First-principles data

With PBEsol, we obtain for Ti$_{4}$HfN$_{5}$ [No. 166] (+2% biaxial strain in the (0001) plane) a lattice constant a of 3.086 Å, a lattice constant c of 36.30 Å, a density of 7.323 g/cm³, a mean distance to the nearest neighbour of 2.145 Å, a shortest distance from Ti to its first shell of neighbours of 2.128 Å and a longest distance from Ti to its first shell of neighbours of 2.163 Å.

Calculations on GaTlZnO$_{4}$ [No. 160] (-2% uniaxial strain along [11-20]) with PBE yield a lattice constant a of 3.433 Å, a lattice constant c of 26.45 Å, a density of 7.555 g/cm³, a mean distance to the nearest neighbour of 2.022 Å, a shortest distance from Zn to its first shell of neighbours of 2.001 Å and a longest distance from Zn to its first shell of neighbours of 2.036 Å.

Calculations on SnAgF$_{6}$ [No. 2] (+3% biaxial strain in the (001) plane) with LDA yield a lattice constant a of 5.035 Å, a lattice constant b of 5.161 Å, a lattice constant c of 5.502 Å, a density of 5.135 g/cm³, a shortest distance from Ag to its first shell of neighbours of 2.080 Å and a longest distance from Ag to its first shell of neighbours of 2.087 Å. Experiment gives SnAgF6 (P-1) a = 5.204, b = 5.253, c = 5.632 Å (powder, on the paper's own axes).

With PBE+D3(BJ), we obtain for Mg$_{4}$AsI$_{5}$ [No. 139] a lattice constant a of 5.685 Å, a lattice constant c of 20.21 Å, a density of 4.101 g/cm³ and a mean distance to the nearest neighbour of 2.763 Å.